Simulation summary

formula	space group	case	theory	V/N [Å^3/atom]	experiment
monoclinic LuScAl4S8	No. 12	-	r²SCAN	19.6	-
PdCoO2 delafossite	-	-	PBEsol	10.1	-
rhombohedral MgVI4	No. 166	+2.4% uniaxial strain along [11-20]	HSE06+D3(BJ)	31.7	-
monoclinic CaBiS2Br	No. 12	+2% biaxial strain in the (010) plane	MACE-MPA-0 (machine-learned potential)	29.1	-
rhombohedral SiO2	No. 155	-	OFR2	16.0	SiO2 (P3221): volume = 13.03 Å³/atom (diffraction)
PN	P1	-	r²SCAN+D3(BJ)	20.3	-
tetragonal Pb2Fe2OS2F2	No. 139	-	BEEF-vdW	17.2	-
tetragonal WMoSn	No. 139	-	PBEsol	18.4	-
KBSiS4	I-4	-	PBEsol	22.0	-
tetragonal AgMgZnGaS4	No. 82	-	LDA	20.3	-
rhombohedral Mg3ZnO4	No. 166	-1.6% uniaxial strain along [1-100]	rigid-ion Morse (force field)	9.3	-
tetragonal ZrPdAg	No. 107	-	PET-OMAD-S (machine-learned potential)	17.5	-
rhombohedral In5P2AsBi2	No. 160	-	r²SCAN+SOC	31.1	-
orthorhombic MoAl2	No. 59	-	r²SCAN+rVV10	15.2	-
alpha-SrSiO3	No. 15	-0.8% biaxial strain in the (100) plane	rigid-ion Morse (force field)	15.3	unstrained SrSiO3 (C2/c): volume = 14.92 Å³/atom (293 K, diffraction)
Ti3Se4Te2	P3m1	-	HSE06+D3(BJ)	21.7	-
orthorhombic Ir2In2B	No. 71	at 3 GPa	HSE12	15.4	-
Ba2MgS2Br2	I4/mmm	+1% biaxial strain in the (100) plane	PET-OMat-S (machine-learned potential)	30.5	-
Li7TaO6	R3	-	SevenNet-0 (machine-learned potential)	9.5	-
LaZn3Al	I4mm	-	r²SCAN+SOC	19.7	-
orthorhombic RuPd5GeSi2	No. 38	-	SOGGA11	15.1	-
orthorhombic Sn4GeSi3	No. 25	-	HSE03	27.5	-
CdZn3Hg2S5Se	Cm	-	PBEsol	22.5	-
ferroelectric LiNbO3	No. 161	-	PET-OMAD-S (machine-learned potential)	10.5	volume = 10.62 Å³/atom (300 K, diffraction)
LaBiO2S	P21/m	-	MACE-MPA-0 (machine-learned potential)	20.7	-
tetragonal Mg2Sc2Cu	No. 139	-1.5% uniaxial strain along [100]	HSE06	20.9	-
cubic ScNi2	No. 227	-	mBEEF	13.4	volume = 13.84 Å³/atom (diffraction)
trigonal InGaAlP3	No. 156	-	PET-OMAD-S (machine-learned potential)	21.9	-
trigonal CdHg4Zn3S8	No. 156	-	r²SCAN	23.4	-
orthorhombic YSc2InN4	No. 65	+0.5% biaxial strain in the (001) plane	WC	12.4	-
orthorhombic LuScB4	No. 47	-	HISS	10.5	-
tetragonal Ca2LaY	No. 99	-	HSE06	39.9	-